{"formula": "BaRaCaSeO₆", "sg": "F-43m", "case": "on the lattice of BaRaCaTeO6", "xc": "hybrid DFT (HSE06)", "calculated minimum direct band gap [eV]": 3.527}
{"formula": "NaLaHfO₄", "sg": "P4/nmm", "xc": "hybrid DFT (HSE06)", "calculated minimum direct band gap [eV]": 5.012}
{"formula": "MgTe", "sg": "F-43m", "case": "-3% biaxial strain in the (111) plane", "measured": "unstrained MgTe (F-43m): band gap = 3.67 eV (2 K)", "xc": "hybrid DFT (HSE06)", "calculated minimum direct band gap [eV]": 3.239}
{"formula": "GaAlNP", "sg": "Pmc2₁", "xc": "BLYP+D3(BJ)", "calculated minimum direct band gap [eV]": 0.441}
{"formula": "CuAl₂Se₃Br", "sg": "Cm", "case": "on the lattice of CuAl2Se3I", "xc": "B3PW91", "calculated minimum direct band gap [eV]": 2.667}
{"formula": "CdInGaSe₂Te₂", "sg": "C2", "case": "-2.4% uniaxial strain along [001]", "xc": "hybrid DFT (HSE06)", "calculated minimum direct band gap [eV]": 1.738}
{"formula": "Sr3PbO4", "sg": "Amm2", "xc": "N12-SX", "calculated minimum direct band gap [eV]": 2.923}
{"formula": "Ca₆SnS₈", "sg": "Fm-3m", "xc": "hybrid DFT (HSE06)", "calculated minimum direct band gap [eV]": 2.221}
{"formula": "Sr₃AlPO₃", "sg": "P6₃/mmc", "xc": "r2SCANh", "calculated minimum direct band gap [eV]": 1.811}
{"formula": "CdHg₃SSeTe₂", "sg": "Cm", "xc": "r2SCAN0+SOC", "calculated minimum direct band gap [eV]": 0.968}
{"formula": "HfSeH₂", "sg": "R3m", "case": "on the lattice of HfSH2", "xc": "PBEsol0", "calculated minimum direct band gap [eV]": 1.745}
{"formula": "In₂GaSbAs₂", "sg": "Imm2", "xc": "GW (G0W0 from r2SCAN)", "calculated minimum direct band gap [eV]": 0.502}
{"formula": "AgGa4AlS8", "sg": "P-42m", "case": "on the lattice of AgGa4AlSe8", "xc": "DFT (r2SCAN)", "calculated minimum direct band gap [eV]": 1.470}
{"formula": "Hf₃ZrS₈", "sg": "P2/m", "xc": "B3LYP", "calculated minimum direct band gap [eV]": 1.676}
{"formula": "Sr₃Ga₂O₆", "sg": "I4/mmm", "xc": "r2SCANh", "calculated minimum direct band gap [eV]": 3.367}
{"formula": "CaAgGaSe₂S", "sg": "P1", "xc": "hybrid DFT (HSE06)", "calculated minimum direct band gap [eV]": 2.407}
{"formula": "B₃N₂P", "sg": "I-4m2", "case": "+3% uniaxial strain along [100]", "xc": "HSE06@PBE", "calculated minimum direct band gap [eV]": 2.326}
{"formula": "Al₃BP₃As", "sg": "Pmm2", "case": "+1.5% biaxial strain in the (001) plane, other dimensions held", "xc": "DFT-PBEsol", "calculated minimum direct band gap [eV]": 0.642}
{"formula": "LaF₂I", "sg": "R-3m", "xc": "HSE06+D3", "calculated minimum direct band gap [eV]": 4.789}
{"formula": "Bi₃AlSe₆", "sg": "R3m", "xc": "HSE06+D3(BJ)", "calculated minimum direct band gap [eV]": 1.086}
{"formula": "hafnium disulfide", "sg": "R-3m", "case": "+1% uniaxial strain along [0001], other dimensions held", "xc": "evGW0@PBEsol", "calculated minimum direct band gap [eV]": 3.308}
{"formula": "Be₃ZnSe₄", "sg": "P-43m", "xc": "vdW-DF3-opt1", "calculated minimum direct band gap [eV]": 2.674}
{"formula": "NaCuGaBO4", "sg": "I-4", "xc": "DFT-PBEsol", "calculated minimum direct band gap [eV]": 0.602}
{"formula": "Hf₃S₅Se", "sg": "Cm", "measured": "Hf3S5Se (alloy, P-3m1): band gap = 1.73 eV (300 K, optical absorption edge)", "xc": "TASK", "calculated minimum direct band gap [eV]": 1.917}